First-principles data

We ran hybrid DFT (HSE06) on HfTi₂PdNi₃Sb₄ (Pm, No. 6) and found that its volume is 18.4 Å³/atom. We ran SevenNet-l3i5 (machine-learned potential) on Fe₃Ni₅ (Cmmm, No. 65) and found that its volume is 11.1 Å³/atom. We ran hybrid DFT (HSE06) on Pb2SnZnS4 (Pm) (at 8 GPa) and found that its volume is 23.0 Å³/atom. When Tl₂CdTiS₄ (I4̄2m, No. 121) is calculated with DFT (r2SCAN), the volume is 25.2 Å³/atom. When Mg₃Hg₂Te₅ (I4̄m2, No. 119) is calculated with DFT-PBEsol, the volume is 33.9 Å³/atom. When AgInSn (C2/m) is calculated with PET-OMat-S (machine-learned potential) (remark: doubtful: it relaxed to a cell whose proportions differ from the given one's by over 8%), the volume is 25.7 Å³/atom. When In2Al5As4Sb3 (R3m) (-0.75% uniaxial strain along [0001]) is calculated with SOGGA, the volume is 26.7 Å³/atom. When AgNbO3 (R-3) is calculated with DFT (LDA), the volume is 12.7 Å³/atom. Experiment gives AgNbO3 (Pbcm) a volume of 12.15 Å³/atom (292 K, diffraction). We ran DFT (r2SCAN) on LaCdPb (P6₃mc, No. 186) and found that its volume is 28.9 Å³/atom. When PtCu₃ (P4/nmm, No. 129) ((001) plane strained biaxially by -1.2%) is calculated with DFT (r2SCAN), the volume is 12.5 Å³/atom. When Mg₂Y₃Al (P3̄m1, No. 164) is calculated with vdW-DF-cx, the volume is 25.4 Å³/atom. When AgHg₂InS₄ (Cm, No. 8) is calculated with DFT (r2SCAN), the volume is 25.4 Å³/atom.